First-principles data

compound  space group  method  remark  E<sub>f</sub> [eV/atom]  lab value
LiPb  Fdd2  PBE+D3(BJ)  -  -0.23  LiPb (β-brass type, Pm-3m): formation enthalpy -61.2 kJ/mol, or -0.317 eV/atom (298 K)
ErNi4Al8  I4/mmm  DFT-PBE  -  -0.59  -
MnCo<sub>2</sub>Ni  Pmm2  DFT-PBEsol  doubtful: it includes the strain energy of another functional's geometry  0.08  -
In3Al3PAs5  Cm  DFT-PBEsol  -  -0.31  -
TiSiO4  Cmmm  RPBE  doubtful: it includes the strain energy of another functional's geometry  -2.48  -
Tm<sub>2</sub>Hf<sub>2</sub>Mn<sub>4</sub>Si<sub>7</sub>  I4/mmm  DFT-PBE  -  -0.62  -
Sc<sub>8</sub>AlInN<sub>10</sub>  R-3m  DFT (LDA)  doubtful: it includes the strain energy of another functional's geometry  -2.02  -
Li<sub>2</sub>BiCl<sub>5</sub>  I4/m  DFT (LDA)  -  -1.52  -
Ca2AgSn  Amm2  revPBE  -  -0.48  -
W<sub>2</sub>NbC<sub>3</sub>  P-3m1  DFT-PBE  -  -0.07  -
trigonal Cs3Sb2Br9  P-3m1  PET-OMat-S (machine-learned potential)  -  -1.35  -
Pt6GaBi  P4/mmm  DFT-r2SCAN  -  -0.24  -
ordered GeS<sub>0.5</sub>Se<sub>1.5</sub>  C2  SevenNet-0 (machine-learned potential)  -  -0.29  -
ordered W<sub>0.5</sub>Mo<sub>0.5</sub>O<sub>2</sub>  P-6m2  vdW-DF2  doubtful: it includes the strain energy of another functional's geometry  -2.11  -
TiMoH  Cm  MACE-MPA-0 (machine-learned potential)  -  -0.19  -
LaZn<sub>3</sub>Si<sub>2</sub>  P6/mmm  DFT-PBEsol  -  -0.22  -
Nb<sub>2</sub>ZrMoO<sub>8</sub>  Pmm2  DFT-PBE  doubtful: it includes the strain energy of another functional's geometry  -2.45  -
HgBrI  P-4m2  DFT (LDA)  -  -0.70  -
Cd<sub>5</sub>ZnS<sub>3</sub>Se<sub>3</sub>  P3m1  DFT-PBE  doubtful: it includes the strain energy of another functional's geometry  -0.62  -
InGaAl2S6  Cm  DFT-r2SCAN  doubtful: it includes the strain energy of another functional's geometry  -0.97  -
beta-Li<sub>2</sub>TiO<sub>3</sub>  C2/c  SevenNet-l3i5 (machine-learned potential)  -  -2.64  formation enthalpy -1670.7 kJ/mol (298.15 K)
WMoSeTe3  Pm  DFT (LDA)  doubtful: it includes the strain energy of another functional's geometry  -0.26  -
wurtzite BN  -  DFT (LDA)  doubtful: it includes the strain energy of another functional's geometry  -1.59  formation enthalpy -263.2 kJ/mol (powder, 298.15 K, fluorine bomb calorimetry)
MoSeTe  P-6m2  DFT (LDA)  -  -0.48  -